Calculated properties

When a neutral C vacancy (site 1 of 2) in Si5C4Ge (Cm) (30-atom cell, from the pure elements) is calculated with SevenNet-0 (machine-learned potential), the formation energy is 1.59 eV.
We ran DFT (PBEsol) on AlB2 (P6/mmm, #191) and found that its lattice constant a is 2.997 Å and its lattice constant c is 3.264 Å. In the lab, it shows a = 3.01, c = 3.25 Å (C32).
When Pb4SnS2Se3 (R-3m, #166) is calculated with SevenNet-0 (machine-learned potential), the elastic constant C44 is 33.21 GPa, the Poisson's ratio (Hill average) is 0.308, the longitudinal speed of sound in a polycrystal is 3.155 km/s, the transverse speed of sound in a polycrystal is 1.662 km/s and the elastic Debye temperature is 181.3 K.
When fcc Ag is calculated with r2SCAN+rVV10, the bulk modulus is 114 GPa. When it is measured, the bulk modulus is 100 GPa (approximate value).
When Ti2GeSi3(100) surface (C2, #5) (film 8.4 angstroms in thickness) is calculated with DFT (PBEsol), the surface energy is 1.94 J/m2.
When Br substituting for Te (next to 6 Bi) in a sheet of GeBi2Te4 (+3% in-plane biaxial strain, 6.25% Br doping) is calculated with DFT (LDA) (remark: doubtful), the work function is 4.54 eV.
When Sn substituting for Ga in Ga2Al3 (C2/m, #12) (site fraction 1/16) is calculated with DFT (r2SCAN), the density of states within about 0.4 eV of the Fermi level is 0.355 states/eV per atom.
When a neutral O vacancy (site 6 of 6) in Hf3ZrO8 (Pmm2) (24-atom cell, from the pure elements) is calculated with DFT (PBE), the formation energy is 6.11 eV.
When an atomically thin sheet of Pb2SeS is calculated with optB88-vdW, the mean electron effective mass is 0.16 m_e.
When the (11-20) surface of NaNbO3 (R3c) (8.2 Å film) is calculated with DFT (PBEsol), the theoretical smallest direct gap is 2.928 eV. Experiment gives bulk NaNbO3 (Pbcm) a smallest direct gap of 4.45 eV (295 K, spectroscopic ellipsometry).
When alpha-Ge3N4 is calculated with DFT (LDA), the theoretical widest gap near the Fermi level is 2.047 eV and the theoretical gap between filled and empty levels is 2.047 eV.
When In2AlPAs2 (Cm, #8) is calculated with DFT (r2SCAN) (remark: doubtful: it includes the strain energy of another functional's geometry), the formation energy is -0.47 eV/atom.